## L21 NbRu₂Al
PET-OMat-S (machine-learned potential) results
volume: 14.9 Å³/atom
experiment: volume 14.43 Å³/atom (diffraction)